HSEsol gives Cu2CdSnO4 (space group C2/m) (+1.5% biaxial strain in the (001) plane, other dimensions held) a theoretical min. direct gap of 1.560 eV. GGA-PBEsol gives orthorhombic ZnSiN2 (space group Pna21, orthorhombic) an electron band mass of 0.33 m0. PET-OMat-S (machine-learned potential) predicts that intermetallic CoAg2Cu5 (space group P3m1, trigonal) (-2.25% uniaxial strain parallel to [1-100]) has an E_strain of 2.439 meV/atom and a tension-positive uniaxial stress of -2.550 GPa. MACE-MPA-0 (machine-learned potential) predicts that VMoN2 (space group Pmm2) (remark: without LO-TO splitting) has a highest Γ-point phonon frequency of 500 cm⁻¹. r²SCAN gives ZrSnS4 (zirconium tin sulfide) (space group Cmmm, orthorhombic) a ΔE_f of -1.02 eV per atom. GGA-PBEsol predicts that B2 YZn has a K_0 of 66 GPa. Experiment gives YZn (Pm-3m) a bulk modulus of 64.2 GPa (single crystal, from single-crystal elastic constants). DFT-LDA gives Al1 As1 Ga5 P5 (space group Cm, monoclinic) (under 1 GPa) a cell volume per atom of 20.0 Å^3/atom. GGA-PBE predicts that intermetallic Li3Al2Bi2 (space group C2/m, monoclinic) has a cell volume per atom of 23.8 Å^3/atom.